- PtTe (R-3m), neutral point defect v_{Te}, 28 atoms per supercell: r2SCAN+rVV10 density of states within about 0.4 eV of the Fermi level 0.460 states/eV per atom
- ZrSnS4 (C2/m), sheet, 1 layer: PBE+D3(BJ) cleavage energy 0.35 J/m2
- VNbTa2O10 (Pm): PBE formation energy -2.63 eV/atom
- α-germanium(IV) nitride, neutral point defect v_{Ge} (site 1 of 2), 28 atoms per supercell: PBEsol net spin moment of the cell 4 μB
- AlCo2(11-20) surface (P-3m1), 4.0 Å thick: PBEsol mean distance to the nearest neighbour 2.400 Å, distance between the film's outermost nuclei 2.645 Å, shortest distance between two atoms 2.385 Å
- dipotassium monofluorophosphate (Pnma): LAK calculated band gap 5.14 eV
- CuAu3, (111) film, approx. thickness 9 Å, Mg instead of the outermost Au: PBE work function 4.14 eV
- cristobalite-type germanium oxide (P4_12_12): PBEsol lattice constant a 4.978 Å, lattice constant c 7.184 Å [experiment: a = 4.99, c = 7.06 Å (α-cristobalite type)]
- PbCdTe2 (R-3m): SevenNet-0 (machine-learned potential) volume 31.9 Å³/atom
- SnGeSeTe (Pmc2_1): LDA (remark: doubtful: it includes the strain energy of another functional's geometry) formation energy -0.17 eV/atom
- dilead trioxide(010) surface (P2_1/c), 11.5 Å thick: LDA ionization potential 5.26 eV
- zirconium titanate (Pc): WC calculated band gap 2.88 eV [experiment: ZrTiO4 (alloy, Pbcn): band gap = 3.65 eV (diffuse reflectance at room temperature)]
- Si3C2Ge (I-4m2), point defect As_{Ge}, 1 of 5 replaced: LDA substitution energy 0.09 eV
- AlPt2Ti2As (Pmn2_1), neutral point defect Al_{Ti} (next to 2 Al, 3 As, 6 Pt and 4 Ti), 24 atoms per supercell: PBEsol mean outward shift of the defect site's first shell of neighbours 0.006 Å, largest shift of a host atom 0.177 Å
- titanium(III) oxybromide (Pmmn): r2SCAN+rVV10 density of states within about 0.2 eV of the Fermi level 0.551 states/eV per atom
- GeSi2N4 (Pm), point defect S_{N} (site 5 of 8), 6.25% S doping: PBEsol lattice constant a 7.839 Å, lattice constant b 3.025 Å, lattice constant c 7.965 Å, mean distance from the doped site to its 3 nearest neighbours 2.191 Å, change in volume per atom 4.878 %